Calculated properties

PBEsol gives CuAu-ordered copper indium sulfide in P-4m2, No. 115 (uniaxially strained by -1% along [100]) a wavenumber of the lowest-lying optical phonon at the Brillouin zone centre (negative if imaginary) of 59.44 1/cm. When Sn (I41/amd) is measured, the shear modulus is 18 GPa (cast). When Sn (β (tetragonal), I41/amd) is measured, the Young's modulus is 44 GPa. PBE predicts that Sn (tin) in P63/mmc, No. 194 has an electronic density of states near the Fermi level (within about 0.2 eV) of 0.043 states/eV per atom, a modulus of rigidity (Hill average) of 21.33 GPa, a VRH-averaged elastic modulus E of 53.05 GPa, a single-crystal elastic constant C11 of 65.14 GPa, a single-crystal elastic constant C12 of 22.22 GPa and a single-crystal elastic constant C13 of 15.75 GPa. PET-OMAD-S+D3(BJ) (machine-learned potential) gives ordered Mg0.2Zn0.8S in R3m, No. 160 ((0001)-plane biaxial strain: +1%) a volume of 19.5 Å3/atom. PBE predicts that Ba2LaFe3O9 in P-3m1, No. 164 (uniaxially strained by +2% along [11-20]) has a net spin moment of 0.68 μB/atom. GFN1-xTB (tight binding) gives GeSi5 in Imm2, No. 44 a wavenumber of the lowest-lying optical phonon at the Brillouin zone centre (negative if imaginary) of 100.4 1/cm. rev-vdW-DF2 predicts that TiNbN2 in P4/mmm, No. 123 (uniaxially strained by -0.5% along [110]) has a volume of 10.2 Å3/atom. r2SCAN gives IrNiCuAl3 in Cmcm, No. 63 (in the CoNiCuAl3 lattice) an electronic density of states near the Fermi level (within about 0.4 eV) of 0.342 states/eV per atom. PBEsol gives HfPtSi2 in Pmc21, No. 26 ((010)-plane biaxial strain: -3.6%) an electronic density of states near the Fermi level (within about 0.2 eV) of 0.467 states/eV per atom. PET-OMAD-S (machine-learned potential) predicts that Rb2TaNbO6 in Fm-3m, No. 225 has a volume of 13.0 Å3/atom. PBE predicts that α-BiBO ((100)-plane biaxial strain: +2.25%) has a strain energy E_s of 2.129 meV atom⁻¹ and an avg. in-plane stress (+ = tension) of 1.204 GPa. AM05 predicts that RuCoPdSi6 in I4mm, No. 107 (remark: doubtful: it includes the strain energy of another functional's geometry) has a formation enthalpy of -0.44 eV per atom. PBE gives BiAsSe4 in I41/a a formation enthalpy of 0.02 eV per atom. r2SCAN predicts that W2GeSi3 in Amm2 (+3% biaxial strain in the (100) plane) has an electronic density of states near the Fermi level (within about 0.2 eV) of 0.112 states/eV per atom. PBEsol predicts that ordered Hf0.25Zr0.75Se2 in Cmmm, No. 65 has a formation enthalpy of -1.03 eV per atom. r2SCAN predicts that HfGeO4 in I41md has a single-crystal elastic constant C13 of 157.8 GPa, a single-crystal elastic constant C33 of 503.4 GPa, a single-crystal elastic constant C44 of 118.4 GPa, a ν_VRH of 0.293, a longitudinal sound speed in the polycrystalline material of 6.817 km s⁻¹ and a transverse acoustic velocity v_T in polycrystalline form of 3.690 km s⁻¹. GW (G₀W₀@PBEsol) gives AlBN2 in R3m, No. 160 a calculated band gap E_g of 4.58 eV. As measured, InSe (γ, R3m) has a bulk modulus of 24 GPa (single crystal, single-crystal XRD). PBE+D3(BJ) predicts that beta-indium monoselenide has a bulk modulus B_0 of 27 GPa. PBEsol predicts that CoPdNi2Ge4 in Pm, No. 6 has a volume of 13.6 Å3/atom. PBE predicts that Cs2TaNbO6 in Pmm2, No. 25 ((001)-plane biaxial strain: -2.4%) has a strain energy E_s of 12.88 meV atom⁻¹ and an avg. in-plane stress (+ = tension) of -4.530 GPa. Experimentally, unstrained SiS2 (bulk chain structure of edge-sharing tetrahedra, Ibam) has a highest zone-centre phonon of 630 cm⁻¹ (Raman). PET-OMat-S (machine-learned potential) predicts that tetragonal silicon disulfide ((001)-plane biaxial strain: +1.5%) (remark: without LO-TO splitting) has a highest phonon wavenumber at q = 0 (without LO–TO splitting) of 527 1/cm. PET-OMat-S+D3(BJ) (machine-learned potential) gives a sheet of ScSbSe2Te (+2% biaxial strain in its plane) a strain energy E_s of 5.301 meV atom⁻¹ and a mean normal membrane stress (tension positive) of 1.492 N/m. When unstrained SiO2 (P3121) is measured, the volume is 12.58 Å³/atom (diffraction). revPBE+D3 gives SiO2 (silicon dioxide) in Ima2, No. 46 ((001)-plane biaxial strain: +0.5%) (remark: doubtful: it relaxed to a cell whose proportions differ from the given one's by over 8%) a volume of 16.9 Å3/atom. PBEsol predicts that Si3Ge5 in Pmm2 (-1.5% biaxial strain in the (100) plane) has a wavenumber of the lowest-lying optical phonon at the Brillouin zone centre (negative if imaginary) of 75.20 1/cm. PBEsol gives Au3In4Sn2 in P-3m1, No. 164 (uniaxially strained by +0.75% along [0001]) a volume of 23.8 Å3/atom.